DFT results

AuAlSe2 (P3m1) | MACE-MPA-0 (machine-learned potential) (remark: without LO-TO splitting) | ω_max(Γ) 375 cm⁻¹
MoSi2-type Au2Al | PET-OMat-S (machine-learned potential) (remark: without LO-TO splitting) | ω_max(Γ) 182 cm⁻¹
ordered In0.5Ga0.5Sb (P3m1), +2% biaxial strain parallel to (0001), zero out-of-plane strain | PET-OMat-S+D3(BJ) (machine-learned potential) (remark: without LO-TO splitting) | ω_max(Γ) 192 cm⁻¹
In4P2AsSb (P-4m2), biaxially strained by -1.5% in the (001) plane | GGA-PBEsol (remark: without LO-TO splitting) | ω_max(Γ) 311 cm⁻¹
ordered Sn0.25Si0.75 (P3m1), +1.2% strain applied along the [1-100] axis | PET-MAD-S 1.6 (machine-learned potential) (remark: without LO-TO splitting) | ω_max(Γ) 467 cm⁻¹
Ba3BPO3 (P63/mmc), +2% biaxial strain in the (0001) plane | GGA-PBEsol (remark: without LO-TO splitting) | ω_max(Γ) 1159 cm⁻¹
Ga2InAs2Sb (Cm) | PET-OMat-S (machine-learned potential) (remark: without LO-TO splitting) | ω_max(Γ) 241 cm⁻¹
Pb2RuTaO6 (P4/mmm) | MACE-MPA-0 (machine-learned potential) (remark: without LO-TO splitting) | ω_max(Γ) 664 cm⁻¹
cupric oxide (CuO) (P42/mmc) | PET-OMAD-S (machine-learned potential) (remark: without LO-TO splitting) | ω_max(Γ) 527 cm⁻¹; vs experiment: CuO (monoclinic (tenorite), C2/c): highest zone-centre phonon 625 cm⁻¹ (powder, 300 K, Raman spectroscopy)
Ba2LaTaO6 (Fm-3m) | GGA-PBEsol (remark: without LO-TO splitting) | ω_max(Γ) 821 cm⁻¹
MgSnZn2O4 (Cm) | MACE-MPA-0 (machine-learned potential) (remark: without LO-TO splitting) | ω_max(Γ) 534 cm⁻¹
ordered Sc0.5In0.5N (C2) | GGA-PBE (remark: without LO-TO splitting) | ω_max(Γ) 564 cm⁻¹
cuprite-type silver oxide (Pn-3m) | DFT-LDA (remark: without LO-TO splitting) | ω_max(Γ) 599 cm⁻¹; vs experiment: highest zone-centre phonon 540 cm⁻¹ (powder, 300 K, far-infrared absorption)
ZnAl2SnO6 (P-3m1), -1% biaxial strain in the (0001) plane | SevenNet-l3i5+D3(BJ) (machine-learned potential) (remark: without LO-TO splitting) | ω_max(Γ) 885 cm⁻¹
titanium aluminide (TiAl) (P-6m2), -3% biaxial strain parallel to (0001), zero out-of-plane strain | DFT-LDA (remark: without LO-TO splitting) | ω_max(Γ) 372 cm⁻¹
AlN (Fm-3m), -4.5% biaxial strain in the (110) plane | r²SCAN (remark: without LO-TO splitting) | ω_max(Γ) 652 cm⁻¹; vs experiment: AlN (F-43m): highest zone-centre phonon 646 cm⁻¹ (film, infrared spectroscopic ellipsometry)